KPrTe4 (P4/nbm): theory against experiment

Lattice constant a
- lab: 6.919 Å (diffraction)
- calculated, PBEsol: 6.792 Å

Volume
- lab: 34.89 Å³/atom (diffraction)
- calculated, PBE: 36.56 Å³/atom
- calculated, r2SCAN: 36.05 Å³/atom
- calculated, r2SCAN+rVV10: 35 Å³/atom
- calculated, SevenNet-l3i5 (machine-learned potential): 36.67 Å³/atom
- calculated, PBEsol: 33.95 Å³/atom

Lattice constant c
- lab: 8.746 Å
- calculated, PBEsol: 8.83 Å